crystal	space group	system	theory	remark	result	experiment
hexagonal-diamond germanium	No. 194	uniaxial [112̄0] strain of +2.4%, laterally clamped	PET-OMat-S (machine-learned potential)	-	min. optical phonon freq. at Γ (imag. as negative) 47.62 cm⁻¹	-
Pb₅Ga₃ intermetallic	No. 47	-	DFT (PBEsol)	-	atomic volume 25.9 A^3/atom	-
TaSnS₂Te₂	No. 44	-	DFT (PBEsol)	-	E_form -0.45 eV atom⁻¹	-
magnesium zinc oxide (MgZnO₂)	No. 166	ε_[0001] = -3%, uniaxial	HSE06@PBE	-	calculated VBM–CBM gap 4.62 eV	Mg0.5Zn0.5O (alloy): band gap 4.5 eV (film)
cubic lanthanum cobaltite	No. 221	-	DFT (PBE)	-	N(E) within ~0.2 eV of EF 0.846 states/eV per atom; degree of spin polarisation around EF -79.59 %	-
rock-salt indium nitride	No. 225	-	DFT (PBE)	without LO-TO splitting	highest-frequency Γ mode without LO–TO splitting 251 cm⁻¹	InN (F-43m): highest zone-centre phonon 457 cm⁻¹ (film, Raman scattering)
Ti₃Ag intermetallic	No. 223	-	r2SCAN meta-GGA	-	calculated density 6.218 g cm⁻³; average distance from each atom to its closest neighbor 2.636 Å; a-axis lattice constant 5.121 Å; mean distance d_avg of the 12 nearest atoms from the Ag site 2.863 Å	-
indium gallium aluminum nitride (In₃GaAl₂N₆)	No. 156	(101̄0) plane strained biaxially by +1.5%	PET-OMat-S (machine-learned potential)	-	atomic volume 13.7 A^3/atom	-
SnGe₃S₄	No. 12	-3% biaxial strain parallel to (001), zero out-of-plane strain	r2SCAN meta-GGA	-	average distance from each atom to its closest neighbor 2.581 Å; shortest center-to-vertex distance in the Ge coordination polyhedron 2.511 Å; first-shell Ge bond distance (max.) 3.018 Å	-
diamond (carbon)	-	+3% biaxial strain parallel to (110), zero out-of-plane strain	PBEsol+D3(BJ)	-	min. optical phonon freq. at Γ (imag. as negative) 1207 cm⁻¹	-
AlCl3	-	sheet, +3% biaxial strain in its plane	HSE06@PBE	-	ionisation energy 9.11 eV	-
Zn₄SSe₂Te	No. 40	-	DFT (PBEsol)	doubtful: it includes the strain energy of another functional's geometry	relative energy E_rel (reference: I4̄ ordering) 3.793 meV atom⁻¹	-
Cd₂SSe	No. 115	-	DFT (PBE)	doubtful	average high-frequency dielectric constant 7.485; zero-frequency electronic refractive index (directional average) 2.736	Cd2SSe (alloy, P63mc): refractive index 2.35 (film, transmission)
osmium diselenide	No. 58	constrained to the FeSe₂ lattice	GW (G0W0 from PBE)	-	calculated VBM–CBM gap 0.58 eV	-
indium chromium oxide (In₂CrO₃)	No. 62	-	PBE+U	-	largest on-site spin moment 2.960 μ_B	-
Li2VBiO6	R3	-	GW (G0W0 from PBE)	-	calculated VBM–CBM gap 2.28 eV	-